| Crystal | Symmetry | System | Functional | Remark | Result | measured |
|---|---|---|---|---|---|---|
| In4NPAs2 | P3m1 | - | DFT (r2SCAN) | - | formation energy per atom -0.14 eV per atom | - |
| FeCuN | P4/nmm | P = 4 GPa | TPSS | - | net magnetization 0.89 μB per atom | - |
| GaB2P2Sb | P3m1 | - | DFT (LDA) | - | theoretical minimum direct band gap 0.605 eV | - |
| Ga3AlPAs3 | P3m1 | - | PBE0 | - | theoretical bandgap energy 2.34 eV | - |
| Sr3Ag2Mg2P4 | P-3m1 | - | hybrid DFT (HSE06) | - | wavenumber of the lowest-lying optical phonon at the Brillouin zone centre (negative if imaginary) 56.39 cm-1 | - |
| CsIn4I5 | I4/m | - | DFT (r2SCAN) | - | volume per atom 45.9 Å³/atom | - |
| NbMoS4 | Pm | - | rMS-RPBEl | - | theoretical bandgap energy 0.00 eV | - |
| KSnH | P2_1/m | - | DFT-PBEsol | - | volume per atom 26.4 Å³/atom | - |
| ordered Mg0.75Zn0.25S0.25Te0.75 | R3m | - | DFT (r2SCAN) | - | formation energy per atom -1.03 eV per atom | - |
| Li6PO5Cl | F-43m | - | DFT-PBEsol | - | wavenumber of the lowest-lying optical phonon at the Brillouin zone centre (negative if imaginary) -101.3 cm-1 | - |
| MoAs | P6_3/mmc | - | DFT (r2SCAN) | - | DOS near EF (about ±0.2 eV) 0.458 states/eV per atom | - |
| Cu3N | Pm-3m | (001) biaxial strain, ε∥ = +2.25%, ε⊥ = 0 | PBEsol+U | without LO-TO splitting | ω_max(Γ) 684 cm-1 | Cu3N (cubic anti-ReO3, Pm-3m): highest zone-centre phonon 629.1 cm⁻¹ (film, FTIR reflectivity and transmissivity) |